Simulation summary

HSE06 hybrid DFT predicts that trigonal AlIn2As3 (P3m1) has a calculated band gap of 0.66 eV. PBE+D3(BJ) predicts that MgZn3O4 (Cm) (+1% uniaxial strain along [001]) has a mean electron effective mass of 0.21 electron masses. SevenNet-0 (machine-learned potential) gives trigonal Ga2InScO6 (P-3m1) an elastic constant C44 of 86.82 GPa, a Poisson's ratio (Hill average) of 0.316, a longitudinal speed of sound in a polycrystal of 6.825 km/s, a transverse speed of sound in a polycrystal of 3.538 km/s and an elastic Debye temperature of 519.9 K. DFT (PBEsol) gives MoHfCN (I-4m2) a volume of 10.9 Å³ per atom. GFN1-xTB (tight binding) gives monoclinic Ni6PtIrSi8 (Pm) (remark: doubtful: it relaxed to a cell whose proportions differ from the given one's by over 8%) a volume of 14.4 Å³ per atom. DFT (PBE) gives monoclinic Al5Co2Ru3 (P2/m) a volume of 12.8 Å³ per atom. vdW-DF-C09 predicts that ThCr2Si2-type LaCo2P2 (I4/mmm) has a density of states within about 0.2 eV of the Fermi level of 0.721 states/eV per atom, a spin polarisation near the Fermi level of 32.34 % and a largest spin moment on one atom of 0.474 μB. As measured, LaCo2P2 (I4/mmm) has an ordered moment of 0.44 μB (for Co, by neutron diffraction, on a polycrystal). DFT-LDA gives trigonal Bi2Pt (P-3m1) (started as C2/m) a volume of 25.6 Å³ per atom. In experiments on Bi2Pt (Pa-3), the volume is 25.09 Å³/atom (diffraction). DFT (PBE) gives tetragonal Ni4ScSb2 (P42/mnm) a formation energy of -0.37 eV per atom. rev-vdW-DF2 gives monoclinic PtHfS4 (P2/m) (+1.6% uniaxial strain along [001], other dimensions held) (remark: doubtful) a hole mass (harmonic mean over directions) of 0.656 m_e. CHGNet 0.3.0 (machine-learned potential) gives tetragonal NbTaTiC3 (I4mm) (+1.6% biaxial strain in the (001) plane, other dimensions held) an energy relative to the unstrained cell of 11.07 meV/atom and a mean in-plane stress, positive in tension of 9.584 GPa. SevenNet-l3i5 (machine-learned potential) gives monoclinic SnSi4C2Ge3 (Cm) a lowest optical phonon at the zone centre (negative if imaginary) of 70.45 cm⁻¹.